Calculated properties

Crystal & Space group & System & experiment & Functional & Remark & Result \\
\hline
Hf4C3N & Pm-3m, no. 221 & - & - & r²SCAN & - & DOS near E_F (about ±0.4 eV) 0.174 states/eV per atom \\
Hf2S3Se & Cm & - & - & MACE-MPA-0+D3(BJ) (machine-learned potential) & - & V/N 22.1 Å³/atom \\
Al2CO & Ima2 & (010) surface, 7.8 Å film & - & GGA-PBE & - & EA 3.61 eV \\
Sb4S3SeTe2 & Pm & sheet, 1 layer & - & PBE+D3(BJ) & doubtful & cleavage energy E_cl 0.39 J/m² \\
Pt2Ge3 & Pnma, no. 62 & - & - & PW91 & - & DOS near E_F (about ±0.4 eV) 0.260 states/eV per atom \\
NaLaO2 & R-3m & (11-20) surface, 5.4 Å film & - & HSE06@PBE & - & valence band maximum below the vacuum level 4.44 eV \\
α-cristobalite SiO2 & P41212 & (001) surface, 12.4 Å film & SiO2 (phase not stated): electron affinity 0.9 eV & HSEsol & - & EA 4.01 eV \\
wolframite-type ScTaO4 & P2/c, no. 13 & (001) facet, 10.2 Å thick layer & - & GGA-PBEsol & - & valence band maximum below the vacuum level 6.74 eV \\
Cu2Sb-type MnAlGe & P4/nmm & neutral Al vacancy, 24-atom cell, from the pure elements & - & MACE-MPA-0 (machine-learned potential) & - & ΔE_f 1.72 eV \\
NaAgF2 & Pm, no. 6 & point defect O_F (site 5 of 6), 8.33% O doping & - & HSE06@PBE & - & calculated largest gap near E_F 1.839 eV; calculated energy gap between occupied and unoccupied states 1.839 eV; total spin moment per cell 1 μ_B; largest atomic spin magnetic moment 0.374 μ_B \\
KI & - & (001)-oriented film, thickness ~11 Å, Na replacing the outermost K atoms & - & HSE06@PBE & - & EA 2.54 eV \\
NbS2 & P63/mmc & sheet, 2 layers & - & GGA-PBE & - & DOS near E_F (about ±0.2 eV) 0.818 states/eV per atom \\
NbMn & - & (010)-oriented film, parent-cubic {110} orientation, with a thickness of about 11 Å & - & GGA-PBEsol & - & electron work function 4.53 eV \\
MgHg2Te3 & I-4m2, no. 119 & (100) facet, 4.6 Å thick layer & - & r²SCAN & - & average nearest-neighbor distance ⟨d_NN⟩ 2.753 Å; height difference between the highest and lowest nuclei in the film 3.045 Å; shortest interatomic distance d_min 2.734 Å \\
MgCdCaO3 & C2/m & - & - & r²SCAN & - & enthalpy of formation -2.35 eV/atom \\
RuAl2 & I4/mmm & Au substituting for Ru, 1 in 9 & - & LDA & doubtful: the moment doesn't fit the electron count, so bands are partly filled on this k-mesh & calculated energy gap between occupied and unoccupied states 0.000 eV \\
PtPdZn2 & Pmmm, no. 47 & - & - & PET-MAD-S 1.6 (machine-learned potential) & - & min. optical phonon freq. at Γ (imag. as negative) 98.06 1/cm \\
Ni3In2Bi2 & C2/m, no. 12 & (001) facet, 5.2 Å thick layer & - & GGA-PBE & - & specific surface energy 0.64 J/m² \\
ZrPtSi2 & Pmc2_1, no. 26 & point defect Va_Si^× (next to 2 Pt, 4 Si and 4 Zr), periodic cell with 32 atoms & - & GGA-PBEsol & - & DOS near E_F (about ±0.4 eV) 0.516 states/eV per atom \\
NbW2Si6 & Fmmm, no. 69 & - & - & rev-vdW-DF2 & - & DOS near E_F (about ±0.2 eV) 0.275 states/eV per atom \\
PtGe & - & (010)-oriented film, thickness ~7 Å, Co replacing the outermost Pt atoms & - & GGA-PBEsol & - & average nearest-neighbor distance ⟨d_NN⟩ 2.311 Å; out-of-plane distance between the outermost atoms 5.060 Å; distance from a substituent to the closest unsubstituted atom of the slab 2.244 Å \\
SnSe2 & I-42d, no. 122 & - & SnSe2 (phase not stated): band gap 1.0 eV (single crystal, indirect) & HSE06@PBE & - & calculated largest gap near E_F 2.075 eV; calculated energy gap between occupied and unoccupied states 2.075 eV \\
InTe & I4/mcm & (101) surface, 5.4 Å film & bulk InTe (I4/mcm): band gap 0.22 eV (polycrystal, optical absorption) & HSEsol & - & calculated lowest direct bandgap 0.983 eV \\
BaPbO3 & Imma & - & volume 15.44 Å³/atom (diffraction) & SevenNet-l3i5 (machine-learned potential) & - & V/N 16.5 Å³/atom \\